Calculations on AgNi2TeO6 (space group P1, no. 1) with r2SCAN+U yield a number of 5p electrons per tellurium atom in filled states of 1.3, a DOS-weighted average of E − E_VBM over occupied Te 5p states of -6.23 eV, a number of 2p electrons per oxygen atom in filled states of 5.1 and a DOS-weighted average of E − E_VBM over occupied O 2p states of -3.57 eV. With r2SCAN meta-GGA, we obtain for the 193Ir Mössbauer spectrum of SrIrPdSi2 (space group I-4m2, no. 119) an Ir isomer shift δ (vs. Ir metal) of 0.15 mm/s. With r2SCAN meta-GGA, we obtain for Mo2Co3Ir3 (space group Pm) a K_0 of 280 GPa. Calculations on Sr3In4Al2 (space group Cm) with r2SCAN meta-GGA yield a bare plasma frequency ω_pl of 2.56 eV, a root-mean-square Fermi velocity of 5.29 ×10⁵ m/s, a bulk resistivity × electron mean free path of 42.5 ×10⁻¹⁶ Ω m², a lowest free-carrier plasma energy of 2.00 eV, a highest plasma frequency ω_p in any direction of 3.05 eV and a resistivity × MFP along the best axis of 32.3 ×10⁻¹⁶ Ω m². Calculations on TiIr3B4 (space group P6_3/m, no. 176) with r2SCAN meta-GGA yield a Ti-site V_zz of 0.37 ×10²¹ V/m², a (V_xx − V_yy)/V_zz at the Ti site of 0.00, a Ti quadrupolar coupling constant C_Q (absolute value) of 2.19 MHz and a highest zero-field quadrupole resonance frequency of the Ti nuclei of 0.469 MHz. With HSE06 hybrid DFT, we obtain for Pd2SnGe (space group P2_1/m, no. 11) a calculated bandgap of 0.00 eV. With r2SCAN meta-GGA, we obtain for K3Hg4F12 (space group Im-3) a reflectivity (450 nm) of 4 %, a reflectivity (550 nm) of 4 %, a reflectivity (633 nm) of 2 % and a reflectivity (650 nm) of 2 %. With r2SCAN+U, we obtain for AgPuF6 (space group R-3, no. 148) a saturation magnetization of 0.24 T. Calculations on CaRh3Si2 (space group Imma, no. 74) with r2SCAN meta-GGA yield an unscreened Drude plasma frequency ħω_p of 4.41 eV, a minimum Drude plasma frequency over polarization directions of 2.13 eV, a −ε_1/ε_2 at 633 nm of 0.07, a fraction of incident sunlight absorbed by an opaque specimen of 43 %, a luminous transmittance T_lum for a 10 nm thin film of 30 % and a mean interband ε″ (800–2500 nm) of 23. Calculations on NH6AsO4 (space group I-42d) with r2SCAN meta-GGA yield a calculated bandgap of 4.92 eV. Calculations on the 119Sn Mössbauer spectrum of Ba2CaPd4Sn3 (space group P-4m2) with r2SCAN meta-GGA yield a site-averaged isomer shift δ_IS (CaSnO3 or SnO2 reference) of 1.85 mm/s. With r2SCAN shifted to the HSE06 gap, we obtain for CsNa(SH)2 (space group I4/m, no. 87) a direct absorption onset at α = 1 μm⁻¹ of 4.75 eV, a calculated absorption edge offset above E_g of 0.35 eV, a direct absorption onset at α = 10 μm⁻¹ of 5.37 eV, a direct-transition absorption coefficient α(589 nm) of 0.00 per μm and a maximum theoretical PV efficiency for a 0.5-micrometer-thick absorber (direct absorption only) of 0.0 %. Calculations on Hf4SiC2S (space group P-6m2) with r2SCAN meta-GGA yield an average volume per atom of 15.2 Å³ per atom. Calculations on TiIrPtGa (space group I-4m2, no. 119) with r2SCAN meta-GGA yield a mean interband ε″ (800–2500 nm) of 32. With HSE06 hybrid DFT, we obtain for NaLiMoF6 (space group C2/c, no. 15) a maximum absolute site-projected moment within Mo spheres of 1.09 μ_B. With r2SCAN meta-GGA, we obtain for AgCuZnF6 (space group P-31c) a Pugh's ductility index (B/G) of 3.63, a longitudinal sound velocity of 4.28 km/s, a transverse wave speed c_T of 1.92 km/s, an average speed of sound of 2.17 km/s, a Debye temperature (Θ_D) of 275 K and a κ_ph,min of 0.82 W m⁻¹ K⁻¹. With r2SCAN meta-GGA, we obtain for Nb5Ga2Sb (space group I4/mcm, no. 140) an average Bader volume of Nb of 16.8 Å3, an average Bader volume of Ga of 16.7 Å3 and an average Bader volume of Sb of 23.9 Å3. Calculations on zircon-type HfSiO4 with r2SCAN meta-GGA yield a G of 114 GPa, a Young's modulus of 296 GPa, a lateral contraction ratio ν of 0.29, a mass per unit volume of 6.95 g cm⁻³, a bulk modulus B of 235 GPa and a universal anisotropy factor A_U of 1.0. Measurements on HfSiO4 (I41/amd) find a Young's modulus of 297 GPa (powder, nanoindentation) and a density of 7 g/cm³ (tetragonal, 298 K). With r2SCAN meta-GGA, we obtain for Zr2CoRu (space group P4/mmm, no. 123) an average Bader volume of Zr of 13.8 Å3, an average Bader volume of Co of 18.4 Å3 and an average Bader volume of Ru of 21.9 Å3. With r2SCAN meta-GGA, we obtain for Y2CrO6 (space group C2/c, no. 15) a Pugh's ductility index (B/G) of 3.42, a longitudinal sound velocity of 5.98 km/s, a transverse wave speed c_T of 2.74 km/s, an average speed of sound of 3.09 km/s, a Debye temperature (Θ_D) of 399 K and a κ_ph,min of 1.2 W m⁻¹ K⁻¹. Calculations on PdNb4S8 (space group P6_3/mmc, no. 194) with r2SCAN meta-GGA yield a bulk resistivity times mean free path along the axis where the product is largest of 28.8 ×10⁻¹⁶ Ω m². Calculations on Ac2AsH2Cl (space group P-3m1, no. 164) with r2SCAN meta-GGA yield a formation enthalpy of -1.54 eV/atom. With r2SCAN+U, we obtain for CrPuO3 (space group Pnma, no. 62) a formation enthalpy of -3.01 eV/atom. With r2SCAN meta-GGA, we obtain for LaMnGa6 (space group P4/mmm) an average Bader volume of La of 22.9 Å3, an average Bader volume of Mn of 14.2 Å3 and an average Bader volume of Ga of 19.1 Å3.